DFT results

Compound & Symmetry & System & Method & Volume [Å³/atom] & measured \\
\hline
monoclinic Cu2In & C2/c & ε_biax = +1.2% in the (010) plane & CHGNet 0.3.0 (machine-learned potential) & 15.4 & - \\
MnRhPtAl & F-43m & - & WC & 13.9 & - \\
trigonal Ga2Al2N3P & P3m1 & ε_biax = +0.8% in the (0001) plane & rev-vdW-DF2 & 13.1 & - \\
hcp Au & - & - & hybrid DFT (HSE06) & 17.6 & volume = 17.77 Å³/atom (diffraction) \\